Simulation summary

1. HgF₂ [P6̄2m, #189]: r²SCAN+rVV10 average volume per atom 13 Å³/atom; vs experiment: HgF2 (Fm-3m): volume = 14.17 Å³/atom (diffraction)
2. LuTl₃ [Pm3̄m, #221]: DFT-r2SCAN average volume per atom 26 Å³/atom; vs experiment: volume = 25.18 Å³/atom (diffraction)
3. LiTlSnF₆ [P312, #149]: r²SCAN+rVV10 average volume per atom 16 Å³/atom
4. LiSrAs [Pnma, #62]: DFT-r2SCAN average volume per atom 23 Å³/atom; vs experiment: volume = 23.13 Å³/atom (295 K, diffraction)
5. Rb₅Nb₄VO₁₅ [P4, #75]: r²SCAN+rVV10 average volume per atom 15 Å³/atom
6. TaF₅ [I4/m, #87]: r²SCAN+U average volume per atom 14 Å³/atom; vs experiment: TaF5 (C2/m): volume = 14.23 Å³/atom (diffraction)
7. TlGdMg2O5 [Cmcm]: DFT-r2SCAN average volume per atom 12 Å³/atom
8. KClO4 [Pnma]: DFT-HSE06 average volume per atom 16 Å³/atom; vs experiment: volume = 14.80 Å³/atom (120 K, diffraction)